According to HSE06@PBE, BaAg2ZrTe4 (Cmm2) (at 4 GPa) has a calculated E_g^dir of 1.686 eV.
According to GW (G₀W₀@PBE), InGa₃P₄ (R3m) has a calculated E_g^dir of 1.679 eV.
According to LDA (VWN), Sr₂GaTaO₆ (I4/m) has a calculated E_g^dir of 4.085 eV.
At the r2SCAN level, K₃RbNa₄Se₄ (P4̄3m) shows a calculated E_g^dir of 2.544 eV.
According to PBEsol+D3(BJ), InAl₃Sb₄ (P4̄m2) (at the lattice parameters of GaAl₃Sb₄) has a calculated E_g^dir of 0.987 eV.
According to HSE06@PBE, ZrPtS₄ (P2/m) (ε_biax = +1.5% in the (100) plane, all other strains zero) has a calculated E_g^dir of 1.848 eV.
At the HSE06 level, Cd₄SSeTe₂ (P3m1) shows a calculated E_g^dir of 1.048 eV.
At the PBEsol0 level, Pb₂SSe (P3m1) shows a calculated E_g^dir of 2.224 eV. Experimentally, PbS0.5Se0.5 (alloy, Fm-3m) has a band gap of 0.33 eV (300 K).
According to LDA, SnS₂ (I4̄2d) (+3.6% [001]/[110] shear strain) has a calculated E_g^dir of 1.359 eV. Measurements on unstrained SnS2 (P-3m1) find a smallest direct gap of 2.88 eV (optical measurement).
At the HSE06@PBE level, Zn₂SiGeN₄ (Pc) (biaxial ε_∥ = +2%, (001) plane) shows a calculated E_g^dir of 3.945 eV.
According to HSE06+D3(BJ), Y₂TaPO₈ (Cm) has a calculated E_g^dir of 4.920 eV.
According to HSE06, fluorite-type MgF₂ (Fm3̄m) has a calculated E_g^dir of 9.306 eV. In experiments on MgF2 (P42/mnm), the band gap is 12.0 eV.
According to HSE03, Al₂TaNbN₄O₂ (P1) (-2.4% uniaxial deformation along [100]) has a calculated E_g^dir of 3.871 eV.
According to HSE06, Y₂ScAlO₆ (P6̄m2) (at 1.5 GPa) has a calculated E_g^dir of 4.910 eV.
At the PBE level, Ge₂Y₂Te₅ (P3̄m1) shows a calculated E_g^dir of 0.941 eV.
At the HSE06@PBE level, MgSiO₃ (R3c) shows a calculated E_g^dir of 7.624 eV. Measurements on MgSiO3 (enstatite, Pbca) find a band gap of 8.8 eV (300 K, normal-incidence specular reflectance).
At the revPBE level, YLuAl₂O₆ (P3̄m1) (biaxial ε_∥ = -3.6%, (0001) plane) shows a calculated E_g^dir of 4.284 eV.
At the PBE0@PBE level, SrHfO₃ (Cmcm) shows a calculated E_g^dir of 6.545 eV. Measurements on SrHfO3 (Pnma) find a band gap of 6.1 eV (film, spectroscopic ellipsometry).
According to rev-vdW-DF2, Ge₄SSe₃ (Pm) (at 2 GPa) has a calculated E_g^dir of 0.861 eV.
At the GW (G₀W₀@PBE) level, ZrTiO4 (Cmmm) shows a calculated E_g^dir of 3.750 eV. In the lab, ZrTiO4 (alloy, Pbcn) shows a band gap of 3.65 eV (diffuse reflectance at room temperature).
At the r2SCAN level, zinc-blende GaN shows a calculated E_g^dir of 2.128 eV. When it is measured, the band gap is 3.28 eV (zincblende, 0 K).
According to vdW-DF-C09, Mg₂ZnO₃ (Pmmm) has a calculated E_g^dir of 2.617 eV.
According to HSE06@PBE, orthorhombic GeS (Pnma) (-1.5% biaxial strain in the (100) plane) has a calculated E_g^dir of 1.479 eV. In experiments on unstrained GeS (Pnma), the smallest direct gap is 1.6 eV (single crystal, room-temperature absorption).
According to r2SCANh, CdHgCl₄ (P4̄m2) has a calculated E_g^dir of 3.086 eV.